A neutral O vacancy (site 1 of 3) in MgZn4O5 (R-3m) (40-atom cell) was studied in PBEsol, where its theoretical largest E$_g$ near the Fermi energy equals 0.294 eV and its theoretical electronic gap between occupied and empty levels equals 0.294 eV. Measurements on Mg0.2Zn0.8O (wurtzite, P63mc) find a band gap of 3.58 eV (film, 300 K, UV-Vis transmittance and reflectance).
Within PBE0, Si2TeS3 (C2) is found to have a theoretical largest E$_g$ near the Fermi energy of 3.872 eV and a theoretical electronic gap between occupied and empty levels of 3.872 eV.
GaAlB$_4$N$_6$ (P3m1) was studied in HSE06@PBE, where its theoretical largest E$_g$ near the Fermi energy equals 4.509 eV and its theoretical electronic gap between occupied and empty levels equals 4.509 eV.
A $\mathrm{V_{As}}$[0] center in zinc-blende gallium(III) arsenide (32-atom cell) was studied in PBEsol, where its theoretical largest E$_g$ near the Fermi energy equals 0.425 eV and its theoretical electronic gap between occupied and empty levels equals 0.000 eV. Measurements on undoped GaAs (F-43m) find a band gap of 1.43 eV (bulk).
Within PBEsol, a $\mathrm{V_{Se}}$[0] center in pyrite-type CdSe$_2$ (Pa$\bar{3}$) (24-atom cell) is found to have a theoretical largest E$_g$ near the Fermi energy of 0.614 eV and a theoretical electronic gap between occupied and empty levels of 0.614 eV.
A $\mathrm{Ge_{Al}}$ center (site 2 of 3) in Al$_2$O$_3$ (aluminium oxide) (R$\bar{3}$) (25% Ge) was studied in PBE, where its theoretical largest E$_g$ near the Fermi energy equals 3.315 eV and its theoretical electronic gap between occupied and empty levels equals 0.000 eV. Experimentally, undoped Al2O3 (α, R-3c) has a band gap of 8.7 eV (single crystal).
Within r2SCAN+D3(BJ), a neutral Al vacancy (next to 3 As and 1 P) in Al3PAs2 (P3m1) (24-atom cell) is found to have a theoretical largest E$_g$ near the Fermi energy of 1.385 eV and a theoretical electronic gap between occupied and empty levels of 0.000 eV.
A neutral H interstitial in AlSb (P3m1) (under +0.8% of biaxial strain in the (0001) plane, 36-atom cell) was studied in LDA, where its theoretical largest E$_g$ near the Fermi energy equals 0.700 eV and its theoretical electronic gap between occupied and empty levels equals 0.000 eV. As measured, undoped AlSb (F-43m) has a band gap of 1.6 eV (300 K).
A $\mathrm{V_{N}}$[0] center in willemite-II trisilicon tetranitride (28-atom cell) was studied in rSCAN, where its theoretical largest E$_g$ near the Fermi energy equals 2.041 eV and its theoretical electronic gap between occupied and empty levels equals 0.000 eV. As measured, undoped Si3N4 (amorphous) has a band gap of 5.0 eV (298 K).
Within revTPSS, Al3AsSb2 (P-4m2) is found to have a theoretical largest E$_g$ near the Fermi energy of 0.848 eV and a theoretical electronic gap between occupied and empty levels of 0.848 eV.
A 2D slab of InTe (indium(II) telluride) was studied in HSEsol, where its theoretical largest E$_g$ near the Fermi energy equals 2.316 eV and its theoretical electronic gap between occupied and empty levels equals 2.316 eV.
Within PBEsol, Sc2InGaO6 (R3) is found to have a theoretical largest E$_g$ near the Fermi energy of 3.282 eV and a theoretical electronic gap between occupied and empty levels of 3.282 eV.
A $\mathrm{V_{Ag}}$[0] center (10-fold site) in Na$_3$Ag$_3$O$_2$I$_2$ (P$\bar{4}$m2) (30-atom cell) was studied in PBE, where its theoretical largest E$_g$ near the Fermi energy equals 0.855 eV and its theoretical electronic gap between occupied and empty levels equals 0.000 eV.
A $\mathrm{Fe_{Mn}}$ center in Li$_2$MgMn$_3$O$_8$ (R$\bar{3}$m) (1 in 6) was studied in PW91, where its theoretical largest E$_g$ near the Fermi energy equals 0.359 eV and its theoretical electronic gap between occupied and empty levels equals 0.000 eV.
N substituting for O (next to 3 Sn and 1 Zn) in MgZnSn4O10 (Amm2) (5% N) was studied in HSE06@PBE, where its theoretical largest E$_g$ near the Fermi energy equals 2.499 eV, its theoretical electronic gap between occupied and empty levels equals 2.499 eV and its net μ$_{spin}$ per cell equals 1 Bohr magnetons.
Within LDA, a $\mathrm{Sn_{In}}$ center (site 2 of 2) in ScInO$_3$ (R$\bar{3}$) (12.5% Sn) is found to have a theoretical largest E$_g$ near the Fermi energy of 2.583 eV and a theoretical electronic gap between occupied and empty levels of 0.000 eV.
A $\mathrm{Ag_{Mg}}$ center (site 2 of 2) in MgTiGeO$_5$ (Amm2) (1 in 6) was studied in PBE0 (remark: doubtful), where its theoretical largest E$_g$ near the Fermi energy equals 2.849 eV.
Within HSEsol, a $\mathrm{N_{i}}$[0] center in SD-Li$_2$PNO$_2$ (48-atom cell) is found to have a theoretical largest E$_g$ near the Fermi energy of 3.585 eV, a theoretical electronic gap between occupied and empty levels of 2.652 eV, a net μ$_{spin}$ per cell of 1 Bohr magnetons and a maximum local spin moment of 0.208 Bohr magnetons.
A 2D slab of BiSbTe$_3$ was studied in HSE06@PBE, where its theoretical largest E$_g$ near the Fermi energy equals 1.186 eV and its theoretical electronic gap between occupied and empty levels equals 1.186 eV.
A $\mathrm{C_{N}}$ center in Hf$_3$N$_2$O$_3$ (Cmcm) (12.5% C) was studied in PBE0+D3(BJ), where its theoretical largest E$_g$ near the Fermi energy equals 2.538 eV and its theoretical electronic gap between occupied and empty levels equals 1.844 eV.
Within vdW-DF-cx, PbSnS$_2$ (Amm2) is found to have a theoretical largest E$_g$ near the Fermi energy of 0.512 eV and a theoretical electronic gap between occupied and empty levels of 0.512 eV. Experiment gives PbSnS2 (Pnma) an optical gap of 1.05 eV.
A $\mathrm{V_{H}}$[0] center (12-fold site) in Sr$_2$H$_3$I (P$\bar{3}$m1) (24-atom cell) was studied in HSE06, where its theoretical largest E$_g$ near the Fermi energy equals 2.109 eV, its theoretical electronic gap between occupied and empty levels equals 0.410 eV, its net μ$_{spin}$ per cell equals 0.998 Bohr magnetons and its maximum local spin moment equals 0.026 Bohr magnetons.
Within PBEsol, a $\mathrm{C_{N}}$ center in ScInN$_2$ (R$\bar{3}$m) (1 in 14) (remark: doubtful: the moment doesn't fit the electron count, so bands are partly filled on this k-mesh) is found to have a theoretical largest E$_g$ near the Fermi energy of 1.616 eV and a theoretical electronic gap between occupied and empty levels of 0.000 eV.
Within PBEsol, a $\mathrm{H_{i}}$[0] center in Ga$_3$AlN$_4$ (P$\bar{4}$3m) (32-atom cell) is found to have a theoretical largest E$_g$ near the Fermi energy of 2.271 eV and a theoretical electronic gap between occupied and empty levels of 0.000 eV. Measurements on Al0.25Ga0.75N (alloy, amorphous) find an optical gap of 4.1 eV (film, from transmission cutoff near 300 nm, UV-visible transmission).